Computed values

monoclinic Hf4Nb3C7 (space group C2/m, monoclinic) by SCAN (remark: doubtful: it includes the strain energy of another functional's geometry) => formation energy -0.9 eV/atom
trigonal Al3NP2 (space group P3m1, trigonal) by HSE06 => theoretical largest E_g near the Fermi energy 0.961 eV, theoretical HOMO-LUMO gap 0.961 eV
cubic Ta4GaTe4S4 (space group F-43m, cubic) by r2SCAN => electronic density of states near the Fermi level (within about 0.4 eV) 0.606 states/eV per atom
alpha-silver gallium oxide (space group R-3m, rhombohedral), Sc(Ga) defect, 1 in every 7 substituted by PBE0 => theoretical largest E_g near the Fermi energy 2.976 eV, theoretical HOMO-LUMO gap 2.976 eV; vs experimental value: undoped AgGaO2 (3-layer polytype, R-3m): band gap 2.5 eV (powder, diffuse reflectance)